Computed values

r2SCAN with independent particles and G0W0's gap, at 589 nm run on Bi2 O2 Se1 in I4/mmm, based on the r2SCAN crystal structure finished: n = 3.85, optical anisotropy Δn = 0.794
vdW-DF3-opt2 run on filled skutterudite LaRu4P12 finished: lattice parameter a = 8.086 Å; vs experimental value: a = 8.06 Å (filled skutterudite)
r2SCAN0 run on Ti2CS in P63/mmc finished: volume = 12 A^3/atom; vs experimental value: volume = 12.49 Å³/atom (diffraction)
rev-vdW-DF2 run on Fe3P in I-4 finished: volume = 11 A^3/atom
r²SCAN run on Nb2CAs MAX phase finished: lattice parameter a = 3.343 Å, c-axis length = 11.882 Å; vs experimental value: a = 3.31, c = 11.9 Å (MAX phase)
PBE0 run on orthorhombic YF3 in Pnma finished: volume = 12 A^3/atom; vs experimental value: volume = 11.96 Å³/atom (diffraction)
rev-vdW-DF2 run on cubic SrCl2 finished: isotropic shear modulus = 14.5 GPa, effective isotropic Young modulus Y = 38.6 GPa, Poisson's ratio (polycrystalline average) = 0.329, C11 = 73.0 GPa, C12 = 19.9 GPa, C13 = 19.9 GPa; vs experimental value: shear modulus = 16.1 GPa (fluorite), Poisson's ratio = 0.328 (fluorite, 300 K, Hill average from single-crystal constants, resonance), C11 = 70.2 GPa (195 K, ultrasonic pulse echo), C12 = 17.3 GPa (195 K, ultrasonic pulse echo)
r2SCAN+D3 run on B2 CsCl finished: bulk elastic modulus = 20 GPa; vs experimental value: bulk modulus = 18.27 GPa (CsCl structure, 298 K, from single-crystal elastic constants)
HSEsol run on Ba2 O18 Te3 V4 in C2/c finished: enthalpy of formation = -2.2 eV atom⁻¹
BEEF-vdW run on B2 Bi2 O7 Zn1 in Pba2 finished: enthalpy of formation = -1.8 eV atom⁻¹
revPBE+D3 run on Ni4B3 in Pnma finished: lattice parameter a = 11.787 Å, unit-cell parameter b = 2.958 Å, c-axis length = 6.484 Å; vs experimental value: a = 11.954, b = 2.982, c = 6.568 Å (diffraction, on the paper's own axes)
HSEsol run on olivine LiMnPO4 finished: ε_∞ = 2.84
LAK run on rutile MnF2 in P42/mnm finished: enthalpy of formation = -3.1 eV atom⁻¹; vs experimental value: formation enthalpy = -189 kcal/mol, or -2.73 eV/atom (single crystal, 298 K)
LAK run on ureyite (NaCrSi2O6) finished: Cr spin moment = 2.43 μ_B; vs experimental value: ordered moment = 2.3 μB (for Cr)
PBE0 run on α-Sm (remark: 4f moments left out) finished: magnetization M = 0.0 μ_B/atom
PBE0 run on Cd1 Ge2 Na2 S6 in Cc finished: calculated E_gap = 4.1 eV
r2SCANh run on B3 Ca4 La1 O10 in Cm finished: calculated E_gap = 5.8 eV
rev-vdW-DF2 run on A-type Pr2O3 in P-3m1 finished: enthalpy of formation = -3.5 eV atom⁻¹; vs experimental value: formation enthalpy = -432.5 kcal/mol, or -3.751 eV/atom (hexagonal, 298 K)
r2SCAN0 run on Be3Mn4Si3O12S in P-43n finished: isotropic shear modulus = 49.8 GPa, effective isotropic Young modulus Y = 132 GPa, Poisson's ratio (polycrystalline average) = 0.328, C11 = 182 GPa, C12 = 102 GPa, C13 = 102 GPa
vdW-DF2 run on L12 ZrRh3 finished: bulk elastic modulus = 172 GPa
vdW-DF2 run on gaspéite (NiCO3) finished: volume = 10 A^3/atom; vs experimental value: volume = 9.05 Å³/atom (diffraction)
r2SCAN0 run on matlockite-type BiOI, lattice parameters and atomic positions from r2SCAN+rVV10 finished: calculated direct band gap = 3.53 eV; vs experimental value: smallest direct gap = 1.94 eV (298 K, optical absorption)
GGA-PBEsol run on orthorhombic SmAlO3 finished: lattice parameter a = 5.293 Å, unit-cell parameter b = 7.458 Å, c-axis length = 5.270 Å; vs experimental value: a = 5.29, b = 7.474, c = 5.291 Å (diffraction, on the paper's own axes)
vdW-DF2 run on rock-salt AgF in Fm-3m (remark: without LO-TO splitting) finished: ω_max(Γ) = 158 1/cm; vs experimental value: zone-centre TO phonon = 176 cm⁻¹ (low temperature)
rev-vdW-DF2 run on Ru2TiSi in Fm-3m finished: lattice parameter a = 5.972 Å; vs experimental value: a = 5.96 Å (L2_1, powder, XRD Rietveld refinement)
LAK run on K4Ge(P2S6)2 in C2/c finished: volume = 26 A^3/atom; vs experimental value: volume = 25.91 Å³/atom (293 K, diffraction)
HSEsol run on TiAu2 in I4/mmm finished: volume = 16 A^3/atom; vs experimental value: volume = 16.74 Å³/atom (diffraction)
HSE06+D3 run on natalyite (NaVSi2O6) (remark: in its own antiferromagnetic order) finished: magnetization M = 0.0 μ_B/atom
LDA run on C2 Lu1 Ni1 in Amm2 finished: enthalpy of formation = -0.4 eV atom⁻¹
AM05 run on Nowotny chimney-ladder Mn15Si26 finished: volume = 12 A^3/atom; vs experimental value: volume = 12.18 Å³/atom (diffraction)
OFR2 run on spinel ZnCr2Se4 finished: Cr spin moment = 2.77 μ_B; vs experimental value: ordered moment = 3 μB (for Cr, 4.2 K)
RPBE run on CrF2 in P21/c finished: Cr spin moment = 3.03 μ_B; vs experimental value: ordered moment = 4 μB (distorted rutile, for Cr)